{"compound": "monoclinic ThTi2O6", "space_group": "C2/m", "system": "uniaxial strain ε = +1% along [001]", "experiment": "unstrained ThTi2O6 (C2/m): volume = 12.86 Å³/atom (diffraction)", "method": "r2SCAN meta-GGA", "atomic volume [A^3/atom]": 13.0}
{"compound": "triclinic GaTaO4", "space_group": "P1", "method": "DFT-LDA", "atomic volume [A^3/atom]": 13.9}
{"compound": "hexagonal Hf5Ni9Si4P3", "space_group": "P-6", "method": "DFT (PBE)", "atomic volume [A^3/atom]": 13.5}
{"compound": "NiAgCu2", "space_group": "R3m", "method": "EAM (force field)", "atomic volume [A^3/atom]": 13.3}
{"compound": "Ag6TeSe5", "space_group": "P3m1", "system": "-1.5% uniaxial strain along [0001]", "method": "DFT (PBEsol)", "atomic volume [A^3/atom]": 24.7}
{"compound": "triclinic TiGeSi2N4O2", "space_group": "P1", "system": "uniaxial strain ε = +1% along [010]", "method": "PET-OMAD-S (machine-learned potential)", "atomic volume [A^3/atom]": 13.5}
{"compound": "cubic Rh4Ti3Al", "space_group": "Im-3m", "method": "DFT (PBE)", "atomic volume [A^3/atom]": 14.7}
{"compound": "clinopyroxene CaMgSi2O6", "system": "-1% (001) biaxial strain", "experiment": "unstrained CaMgSi2O6 (C2/c): volume = 10.93 Å³/atom (10 K, diffraction)", "method": "MACE-MPA-0+D3(BJ) (machine-learned potential)", "atomic volume [A^3/atom]": 10.9}